Simulation summary

## Cs₂K₂Mg₄SbP₃ (space group I4mm)
DFT-r2SCAN results
volume: 29.5 Å³ per atom

## B₅AlP₄As₂ (space group P3m1)
GFN1-xTB (tight binding) results
G_VRH: 85.61 GPa
Young's modulus E in the Hill approximation: 210.1 GPa
C11: 248.5 GPa
C12: 59.43 GPa
C13: 56.83 GPa
C33: 316.9 GPa

## cinnabar CdTe (space group P3121), +1.2% biaxial strain in the (10-10) plane
DFT-r2SCAN results
volume: 31.8 Å³ per atom
experiment: unstrained CdTe (F-43m): volume = 34.01 Å³/atom (diffraction)

## Ga₂Hf₂O₇ (space group C2/m)
DD-r²SCANH results
calculated band gap: 5.61 eV

## VPt (space group P4/mmm), -1% uniaxial strain along [001]
DFT-r2SCAN results
volume: 13.9 Å³ per atom
experiment: unstrained VPt (P4/mmm): volume = 14.08 Å³/atom (diffraction)

## BaMg₂Cu₂ (space group I4/mmm), +1.5% axial strain in the [001] direction
SG4 results
volume: 22.9 Å³ per atom

## ordered Si₀.₅Ge₂.₅Sb₄ (space group Cc)
DFT (LDA) results
volume: 29.5 Å³ per atom

## CeMnGe (space group P4/nmm)
DFT-HSE06 results
calculated band gap: 0.00 eV

## Tl3TeBr (space group C2/m), +1.5% biaxial strain in the (100) plane
evGW@r²SCAN results
calculated band gap: 1.16 eV

## Au₂CdSnSeSTe₂ (space group Cm)
DFT-r2SCAN results
ΔHf: -0.22 eV per atom

## Ba2ZrSnO6 (space group R-3)
MS-PBEl results
volume: 14.7 Å³ per atom

## In₂AuSn₂ (space group P3m1)
DFT-HSE06 results
volume: 26.4 Å³ per atom

## TiZn2Sb (space group I-4m2)
DFT-HSE06 results
calculated band gap: 0.00 eV

## HgPSeS₂ (space group C2/m), using the ZnPSeS₂ cell parameters
LMBJ results
calculated band gap: 1.67 eV

## Lu₃AsS₂ (space group P3̄m1)
DFT-PBEsol results
lowest zone-center optical phonon frequency (negative if imaginary): 84.62 1/cm
phonon-limited in-plane resistivity ρab at 300 K: 21.91 μΩ-cm
phonon-limited resistivity along the c axis at 300 K: 25.09 μΩ-cm
λe-ph: 0.471
conduction-electron mean free path at 300 K: 6.622 nm

## rock-salt TaC (space group Fm-3m)
rev-vdW-DF2 results
density of states within about 0.2 eV of the Fermi energy: 0.311 states/eV per atom
average Fermi velocity: 9.625 10⁵ m/s

## LiPtAl2 (space group Fm-3m)
DFT-r2SCAN results
volume: 13.8 Å³ per atom
experiment: volume = 13.44 Å³/atom (diffraction)

## TaP (tantalum phosphide) (space group I4₁md), -2.4% axial strain in the [001] direction
DFT-PBEsol results
lowest zone-center optical phonon frequency (negative if imaginary): 146.4 1/cm

## spinel magnesium indium oxide
DFT (LDA) results
ΔHf: -2.08 eV per atom

## In₂BNP₂ (space group Cm), -0.75% axial strain in the [001] direction
DFT-r2SCAN results
longest In bond length in the first coordination shell: 2.216 Å
average transverse strain: 0.257 %

## FePt₄ (space group I4/m)
TM results
density of states within about 0.2 eV of the Fermi energy: 1.246 states/eV per atom
electron spin polarization in an energy window around EF: -21.17 %
largest atomic spin magnetic moment: 3.194 μB

## InGaSb2O8 (space group P-1)
GAM results
orientationally averaged effective hole mass (harmonic average): 1.595 m_0

## Rb2AuBr3Cl (space group Amm2)
MACE-MPA-0 (machine-learned potential) results
ΔHf: -1.28 eV per atom

## MgZn₂S₂Te (space group Imm2), -2.4% axial strain in the [100] direction
DFT-r2SCAN results
volume: 23.3 Å³ per atom